{"compound": "GaAuClBr3", "space_group": "P1", "method": "DFT (PBEsol)", "remark": "without LO-TO splitting", "top optical phonon [cm⁻¹]": 383}
{"compound": "HgBeSi2N4", "space_group": "C222", "method": "mBEEF", "volume [Å³ per atom]": 15.4}
{"compound": "Ge2Sb2Se5", "space_group": "P-3m1", "system": "P-3m1 order with 29% unlike pairs", "method": "DFT (LDA)", "remark": "doubtful: the gap is so narrow that the bands may be crossed or inverted", "calculated band gap [eV]": 0.14}
{"compound": "SrTiV2O8", "space_group": "P-3m1", "system": "+3.6% biaxial strain in the (11-20) plane", "method": "hybrid DFT (HSE06)", "volume [Å³ per atom]": 15.3}
{"compound": "Cu4S3Se", "space_group": "P-4m2", "method": "DFT (PBEsol)", "volume [Å³ per atom]": 17.5}
{"compound": "HgSbAs", "space_group": "R3m", "method": "optB88-vdW", "remark": "doubtful: it includes the strain energy of another functional's geometry", "energy of formation [eV per atom]": 0.03}
{"compound": "AlCuCoRu", "space_group": "P4mm", "method": "DFT (PBEsol)", "volume [Å³ per atom]": 12.1}
{"compound": "Ga3AgFe2", "space_group": "P4/mmm", "system": "on the lattice of Fe2AgAl3", "method": "optPBE-vdW", "net moment [μB per atom]": 0.12}
{"compound": "KRbH2I4", "space_group": "I422", "system": "-1.5% uniaxial strain along [100]", "method": "DFT (PBEsol)", "energy relative to the unstrained cell [meV/atom]": 0.419, "uniaxial stress, positive in tension [GPa]": -0.230}
{"compound": "Mg2ZrSiO6", "space_group": "R3", "method": "HLE17", "remark": "doubtful", "hole mass (harmonic mean over directions) [m_e]": 4.322}
{"compound": "GeIBr2", "space_group": "C2/m", "system": "at 3 GPa", "method": "rev-vdW-DF2", "volume [Å³ per atom]": 30.9}
{"compound": "Bi4Ba5", "space_group": "Cmce", "system": "at 1 GPa", "method": "DFT (r2SCAN)", "volume [Å³ per atom]": 42.1}
{"compound": "ZnSiN2", "space_group": "R3m", "method": "PBEsol+D3(BJ)", "calculated band gap [eV]": 0.79}
{"compound": "Pd4Zn5", "space_group": "I4/mmm", "method": "PET-OMat-S (machine-learned potential)", "bulk modulus [GPa]": 117}
{"compound": "ZnCoMnMo", "space_group": "F-43m", "method": "MACE-MPA-0 (machine-learned potential)", "shear modulus (Hill average) [GPa]": 53.33, "Young's modulus (Hill average) [GPa]": 145.3, "elastic constant C11 [GPa]": 200.4, "elastic constant C12 [GPa]": 164.7, "elastic constant C44 [GPa]": 106.3, "Poisson's ratio (Hill average)": 0.363}
{"compound": "AlInScAg", "space_group": "Pmmm", "method": "PET-OMAD-S (machine-learned potential)", "volume [Å³ per atom]": 18.9}
{"compound": "VGaO4", "space_group": "I4_1/amd", "method": "MS2", "volume [Å³ per atom]": 11.5}
{"compound": "AlGaNi2Sr", "space_group": "I-4m2", "method": "DFT (PBEsol)", "elastic constant C33 [GPa]": 125.2, "elastic constant C44 [GPa]": 46.68, "Poisson's ratio (Hill average)": 0.327, "longitudinal speed of sound in a polycrystal [km/s]": 4.744, "transverse speed of sound in a polycrystal [km/s]": 2.403, "elastic Debye temperature [K]": 310.4}
{"compound": "ZnBeCu4Ge2Se6Te2", "space_group": "Pm", "system": "-1.6% biaxial strain in the (001) plane", "method": "DFT (r2SCAN)", "energy relative to the unstrained cell [meV/atom]": 5.006, "mean in-plane stress, positive in tension [GPa]": -2.192}
{"compound": "SbSe2", "space_group": "R-3m", "method": "DFT (LDA)", "remark": "doubtful: it includes the strain energy of another functional's geometry", "energy of formation [eV per atom]": -0.16}
{"compound": "rock-salt CeS", "method": "WC", "bulk modulus [GPa]": 97, "experimental value": "bulk modulus = 82 GPa"}
{"compound": "filled beta-cristobalite-type CsTaN2", "space_group": "Fd-3m", "method": "hybrid DFT (HSE06)", "volume [Å³ per atom]": 21.9}
{"compound": "Cr3ZrHf2N6", "space_group": "P-62m", "system": "on the lattice of Hf2ZrMo3N6", "method": "TPSS", "calculated band gap [eV]": 0.00}
{"compound": "TiRhCu2", "space_group": "I4/mmm", "method": "hybrid DFT (HSE06)", "calculated band gap [eV]": 0.00}